Simulation summary

## monoclinic ordered Mg0.5Zn0.5O [Pm, monoclinic]
DFT (PBE) results
calculated electronic band gap: 2.16 eV
measured: Mg0.5Zn0.5O (alloy, P63mc): band gap 4.5 eV (film)

## KTaO3 [Pm-3m], -1.2% biaxial strain in the (001) plane
DFT (PBEsol) results
calculated electronic band gap: 2.11 eV
measured: unstrained KTaO3 (perovskite, cubic, Pm-3m): band gap 3.65 eV (77 K, second of two analyses, Faraday effect)